With DFT (PBEsol), we obtain for cubic RbOs2C6 (Fd-3m) a density of states within about 0.4 eV of the Fermi level of 0.358 states/eV per atom.
Calculations on Ta3AlC2 MAX phase ((0001)-plane biaxial strain: -2.25%) with DFT (PBE) yield a density of states within about 0.4 eV of the Fermi level of 0.154 states/eV per atom, an energy relative to the unstrained cell of 22.14 meV/atom and a mean in-plane stress, positive in tension of -12.27 GPa.
With DFT-LDA, we obtain for tetragonal VMoO5 (P4/n) a density of states within about 0.4 eV of the Fermi level of 0.233 states/eV per atom, a spin polarisation near the Fermi level of 24.86 % and a largest spin moment on one atom of 0.603 μB. In the lab, it shows an ordered moment of 0.41 μB (for V, 2 K, neutron powder diffraction).
Calculations on trigonal HfZr3Mo2N6 (P-3m1) with WC yield a density of states within about 0.4 eV of the Fermi level of 0.420 states/eV per atom.